Computed values

* Y7In2Se3 [C2/m]: r2SCAN meta-GGA atomic volume 27.3 A^3/atom
* CoFe6Ni7 [P4/mmm]: PET-OMat-S (machine-learned potential) G_VRH 85.87 GPa, isotropic Young's modulus in the Voigt–Reuss–Hill (VRH) scheme 221.1 GPa, elastic constant C11 333.4 GPa, elastic constant C12 32.03 GPa, elastic constant C13 139.6 GPa, elastic constant C33 281.0 GPa
* Co2HfNiO6 [R3], +2.4% biaxial strain in the (0001) plane, other dimensions held: DFT (PBEsol) average electron effective mass 2.44 m_0
* Sr2Ir [I4/mcm]: DFT-LDA N(E) within ~0.2 eV of EF 0.498 states/eV per atom, G_VRH 23.55 GPa, isotropic Young's modulus in the Voigt–Reuss–Hill (VRH) scheme 61.07 GPa, E − E(Fm-3m) -19.03 meV atom⁻¹, isotropic Poisson ratio (VRH) 0.297, polycrystalline longitudinal sound velocity 3.316 km/s
* 87R-CSi, +2.4% biaxial strain in the (11-20) plane: HSE06 hybrid DFT atomic volume 10.7 A^3/atom; vs expt.: unstrained CSi (R3m): volume = 10.35 Å³/atom (diffraction)
* Cr2Rh3 [I4/mmm], +4.5% shear strain between [110] and [001]: DFT-LDA N(E) within ~0.2 eV of EF 1.019 states/eV per atom
* Hf3Pt4Ge4 [Immm]: PET-OMat-S (machine-learned potential) G_VRH 51.79 GPa, isotropic Young's modulus in the Voigt–Reuss–Hill (VRH) scheme 140.8 GPa, isotropic Poisson ratio (VRH) 0.360, polycrystalline longitudinal sound velocity 4.108 km/s, transverse acoustic velocity vT in polycrystalline form 1.923 km/s, Debye temperature derived from elastic moduli 249.1 K
* β-MgMoO4 [C2/m], -1.5% biaxial strain in the (001) plane: HSE06 hybrid DFT atomic volume 13.1 A^3/atom; vs expt.: unstrained MgMoO4 (C2/m): volume = 13.23 Å³/atom (293 K, diffraction)
* HfS8Ta2V [P2/m]: r2SCAN+D3(BJ) N(E) within ~0.4 eV of EF 0.353 states/eV per atom, spin polarization near the Fermi level 40.83 %, maximum local spin moment 1.681 Bohr magnetons
* ordered Sc4Pt2CuZn0.5Cd0.5 [P2/m], -0.8% biaxial strain in the (001) plane: r2SCAN meta-GGA lattice constant a 8.008 Å, b lattice parameter 4.632 Å, unit-cell parameter c 8.130 Å, mass per unit volume 8.415 g/cm3, ⟨dNN⟩ 2.793 Å, distance from platinum to the closest atom in its first coordination shell 2.776 Å
* Co3Cu [Pmmn]: PBEsol+DMFT computed Eg 0.00 eV
* C3H20N4S10 [Fmm2]: DFT-LDA computed Eg^dir 1.441 eV